Computed values

formula & space group & case & functional & result & experiment \\
\hline
ordered Zr0.5Hf0.5C & R-3m, No. 166 & - & PET-OMAD-S (machine-learned potential) & wavenumber of the lowest-lying optical phonon at the Brillouin zone centre (negative if imaginary) 151.3 cm^-1 & - \\
LuAuSn & F-43m, No. 216 & at 2 GPa & MACE-MPA-0 (machine-learned potential) & V/N 23.9 A^3/atom & LuAuSn (F-43m) at ambient pressure: volume 23.58 Å³/atom (diffraction) \\